Calculated properties

## Ga<sub>3</sub>AlP<sub>2</sub>As<sub>2</sub> (#25)
HSE06 results
theoretical smallest direct gap: 2.062 eV

## SrNbNO<sub>2</sub> (#108), uniaxially strained by -0.5% along [110]
r2SCAN0 results
theoretical smallest direct gap: 4.019 eV
strain energy per atom: 0.275 meV atom⁻¹
uniaxial tensile stress (negative in compression): -1.316 GPa
expt.: unstrained SrNbNO2 (alloy, I4/mcm): band gap = 1.9 eV (optical absorption edge)

## half-Heusler ScPtSb (F-43m)
r²SCAN results
theoretical smallest direct gap: 1.042 eV

## Sr<sub>2</sub>CN<sub>2</sub>F<sub>2</sub> (#164), uniaxially strained by +1% along [1-100]
PBEsol results
theoretical smallest direct gap: 3.739 eV